DFT results

orthorhombic UMnO<sub>4</sub> (Imma)
functional: HSE
remark: doubtful
calculated largest spacing between adjacent energy levels near the Fermi level: 1.078 eV

monoclinic Sr<sub>2</sub>Ag<sub>2</sub>ZrS<sub>5</sub> (C2/m)
functional: mBEEF
calculated largest spacing between adjacent energy levels near the Fermi level: 0.813 eV
calculated E<sub>LUMO</sub> − E<sub>HOMO</sub>: 0.813 eV

tetragonal ordered CdS<sub>0.8</sub>Se<sub>0.2</sub> (I-4), V<sub>S</sub><sup>0</sup>, supercell size: 30 atoms
functional: r²SCAN
calculated largest spacing between adjacent energy levels near the Fermi level: 1.880 eV
calculated E<sub>LUMO</sub> − E<sub>HOMO</sub>: 1.880 eV

trigonal BaGeOsO<sub>6</sub> (P312), Cu<sub>i</sub><sup>0</sup>, supercell size: 27 atoms
functional: PBE0
calculated largest spacing between adjacent energy levels near the Fermi level: 1.225 eV
calculated E<sub>LUMO</sub> − E<sub>HOMO</sub>: 1.225 eV
total spin magnetic moment of the cell: 3 Bohr magnetons

tetragonal Y<sub>2</sub>GeMoO<sub>8</sub> (I-4)
functional: DD-RSH-CAM
calculated largest spacing between adjacent energy levels near the Fermi level: 5.095 eV
calculated E<sub>LUMO</sub> − E<sub>HOMO</sub>: 5.095 eV

monoclinic CaO<sub>2</sub> (C2/c), Y<sub>Ca</sub>, 5.56% Y doping
functional: GGA-PBEsol
remark: doubtful: the cell isn't fully relaxed
calculated largest spacing between adjacent energy levels near the Fermi level: 2.015 eV
calculated E<sub>LUMO</sub> − E<sub>HOMO</sub>: 0.000 eV

tetragonal ZrO<sub>2</sub>
functional: GW (G0W0 from PBEsol)
calculated largest spacing between adjacent energy levels near the Fermi level: 5.604 eV
calculated E<sub>LUMO</sub> − E<sub>HOMO</sub>: 5.604 eV
expt.: band gap 5.8 eV (tetragonal)

tetragonal double perovskite Ba<sub>2</sub>YTaO<sub>6</sub>, Hf<sub>Y</sub>, on 1 of 4 sublattice sites
functional: GGA-PBEsol
calculated largest spacing between adjacent energy levels near the Fermi level: 3.365 eV
calculated E<sub>LUMO</sub> − E<sub>HOMO</sub>: 0.000 eV
expt.: undoped Ba2YTaO6 (Fm-3m): band gap 4.6 eV (powder, diffuse reflectance)

tetragonal AgCuCdGeSe<sub>4</sub> (I-4), Ni<sub>Ag</sub>, on 1 of 4 sublattice sites
functional: HSE
calculated largest spacing between adjacent energy levels near the Fermi level: 0.613 eV
calculated E<sub>LUMO</sub> − E<sub>HOMO</sub>: 0.613 eV
total spin magnetic moment of the cell: 1 Bohr magnetons
largest single-site spin moment (m<sub>max</sub>): 0.958 Bohr magnetons

rhombohedral ordered Mg<sub>0.125</sub>Zn<sub>0.875</sub>O (R3m), V<sub>O</sub><sup>0</sup> (site 4 of 8), supercell size: 48 atoms
functional: GGA-PBEsol
calculated largest spacing between adjacent energy levels near the Fermi level: 0.959 eV
calculated E<sub>LUMO</sub> − E<sub>HOMO</sub>: 0.959 eV

In2GaAl3P6 (C2), neutral Al-on-In antisite (site 1 of 2), 36-atom cell
functional: evGW@r2SCAN
calculated largest spacing between adjacent energy levels near the Fermi level: 2.231 eV
calculated E<sub>LUMO</sub> − E<sub>HOMO</sub>: 2.231 eV

rhombohedral GaAl<sub>6</sub>Sb<sub>7</sub> (R3m)
functional: r²SCAN
calculated largest spacing between adjacent energy levels near the Fermi level: 1.045 eV
calculated E<sub>LUMO</sub> − E<sub>HOMO</sub>: 1.045 eV

trigonal MgZn<sub>5</sub>Te<sub>6</sub> (P3m1), As<sub>Te</sub> (site 5 of 6), on 1 of 18 sublattice sites
functional: GGA-PBEsol
remark: doubtful
calculated largest spacing between adjacent energy levels near the Fermi level: 1.090 eV

tetragonal MgZn<sub>2</sub>O<sub>3</sub> (I-4m2), H<sub>i</sub><sup>0</sup>, supercell size: 30 atoms
functional: r²SCAN
calculated largest spacing between adjacent energy levels near the Fermi level: 1.826 eV
calculated E<sub>LUMO</sub> − E<sub>HOMO</sub>: 0.000 eV
expt.: MgZn2O3 (alloy, P63mc): band gap 3.99 eV (film, optical transmission)

dreyerite (BiVO<sub>4</sub>), Ag<sub>Bi</sub>, on 1 of 8 sublattice sites
functional: LDA+U
calculated largest spacing between adjacent energy levels near the Fermi level: 2.379 eV
calculated E<sub>LUMO</sub> − E<sub>HOMO</sub>: 0.461 eV

orthorhombic AgAsS (Pnma), Bi<sub>As</sub>, on 1 of 8 sublattice sites
functional: HSEsol
calculated largest spacing between adjacent energy levels near the Fermi level: 0.465 eV
calculated E<sub>LUMO</sub> − E<sub>HOMO</sub>: 0.465 eV

tetragonal Na<sub>3</sub>CoO<sub>2</sub> (P4<sub>2</sub>/mnm)
functional: GGA-PBEsol
calculated largest spacing between adjacent energy levels near the Fermi level: 0.770 eV
calculated E<sub>LUMO</sub> − E<sub>HOMO</sub>: 0.770 eV

Cd4SSeTe2 (#25)
functional: r2SCAN+D3(BJ)
calculated largest spacing between adjacent energy levels near the Fermi level: 0.971 eV
calculated E<sub>LUMO</sub> − E<sub>HOMO</sub>: 0.971 eV

TiO<sub>2</sub>-II, Te<sub>Ti</sub>, on 1 of 8 sublattice sites
functional: r²SCAN
calculated largest spacing between adjacent energy levels near the Fermi level: 1.429 eV
calculated E<sub>LUMO</sub> − E<sub>HOMO</sub>: 1.429 eV
expt.: TiO2 (Pbcn): optical gap 3.18 eV (nanostructure, roughly, taken as an indirect gap, at an unstated temperature, by EELS and diffuse reflectance, on a nanocrystalline powder)

wolframite-type FeVO4 (P2/c)
functional: HSE
remark: not the ground state
calculated largest spacing between adjacent energy levels near the Fermi level: 2.451 eV
calculated E<sub>LUMO</sub> − E<sub>HOMO</sub>: 2.451 eV
largest single-site spin moment (m<sub>max</sub>): 4.094 Bohr magnetons
expt.: FeVO4 (P-1): ordered moment 4.51 μB (for Fe, the largest of three sites, along the ellipse's major axis, at 2 K, by neutron diffraction); FeVO4 (phase I, P-1): band gap 2.1 eV

Cd4Sn5GeO16 (P-1), neutral O vacancy (site 4 of 8), 52-atom cell
functional: RS-DDH
calculated largest spacing between adjacent energy levels near the Fermi level: 2.704 eV
calculated E<sub>LUMO</sub> − E<sub>HOMO</sub>: 2.704 eV

orthorhombic RbB<sub>2</sub>NbO<sub>6</sub> (Pmn2<sub>1</sub>), Ta<sub>Nb</sub>, on 1 of 4 sublattice sites
functional: DD-RSH-CAM
calculated largest spacing between adjacent energy levels near the Fermi level: 6.641 eV
calculated E<sub>LUMO</sub> − E<sub>HOMO</sub>: 6.641 eV

α-Cu<sub>2</sub>As<sub>2</sub>O<sub>7</sub>
functional: LDA
remark: not the ground state; doubtful
calculated largest spacing between adjacent energy levels near the Fermi level: 1.149 eV

tetragonal K<sub>3</sub>OBr (P4/mbm)
functional: HSE
calculated largest spacing between adjacent energy levels near the Fermi level: 2.186 eV
calculated E<sub>LUMO</sub> − E<sub>HOMO</sub>: 2.186 eV

orthorhombic In<sub>3</sub>Ga<sub>2</sub>AlAs<sub>6</sub> (Pmm2)
functional: HSE
calculated largest spacing between adjacent energy levels near the Fermi level: 0.957 eV
calculated E<sub>LUMO</sub> − E<sub>HOMO</sub>: 0.957 eV

MgHg3S4 (P-43m), In substituting for Mg, 1 in 4
functional: HSE
calculated largest spacing between adjacent energy levels near the Fermi level: 1.071 eV
calculated E<sub>LUMO</sub> − E<sub>HOMO</sub>: 0.000 eV

Sr2InTaO6 (C2/m), Se substituting for O (3-fold site), 1 in 24
functional: HSE
calculated largest spacing between adjacent energy levels near the Fermi level: 4.421 eV
calculated E<sub>LUMO</sub> − E<sub>HOMO</sub>: 4.421 eV
expt.: undoped Sr2InTaO6 (P21/c): band gap 3.84 eV (powder, diffuse reflectance)

rhombohedral SrZnO<sub>2</sub> (R-3m)
functional: HSE
calculated largest spacing between adjacent energy levels near the Fermi level: 3.812 eV
calculated E<sub>LUMO</sub> − E<sub>HOMO</sub>: 3.812 eV
expt.: SrZnO2 (Pnma): band gap 3.95 eV (nanostructure, optical absorption edge)

α-AgGaO2 (R-3m), Hg substituting for Ag, 7.69% Hg
functional: HSE
remark: doubtful
calculated largest spacing between adjacent energy levels near the Fermi level: 1.439 eV
expt.: undoped AgGaO2 (R-3m): optical gap 2.4 eV (powder, optical onset)

monoclinic MgSn<sub>2</sub>ZnO<sub>4</sub> (Pm), V<sub>O</sub><sup>0</sup> (site 1 of 4), supercell size: 32 atoms
functional: rVV10
calculated largest spacing between adjacent energy levels near the Fermi level: 0.742 eV
calculated E<sub>LUMO</sub> − E<sub>HOMO</sub>: 0.742 eV

rhombohedral CsRbSn<sub>2</sub>O<sub>3</sub> (R-3m)
functional: HSE
calculated largest spacing between adjacent energy levels near the Fermi level: 1.800 eV
calculated E<sub>LUMO</sub> − E<sub>HOMO</sub>: 1.800 eV

orthorhombic ordered TlTe<sub>0.5</sub>S<sub>1.5</sub> (Pnma)
functional: HSE
calculated largest spacing between adjacent energy levels near the Fermi level: 1.571 eV
calculated E<sub>LUMO</sub> − E<sub>HOMO</sub>: 1.571 eV
expt.: smallest direct gap 1.61 eV (UV/Vis/NIR absorption)